NdZnAsO (P4/nmm): calculated and measured properties

### Lattice constant a
| source | value | notes |
|---|---|---|
| DFT (PBEsol) | 3.976 Å | calculated |
| measured | 4.03 Å | powder |

### Band gap
| source | value | notes |
|---|---|---|
| EV93 | 0.00 eV | calculated |
| PBEsol+U | 0.56 eV | calculated |
| DFT (PBEsol) | 0.00 eV | calculated |
| PBEsol+SOC | 0.00 eV | calculated |
| r2SCAN meta-GGA | 0.00 eV | calculated |
| measured | 1.9 eV | optical |

### Lattice constant c
| source | value | notes |
|---|---|---|
| DFT (PBEsol) | 8.757 Å | calculated |
| measured | 8.949 Å | powder |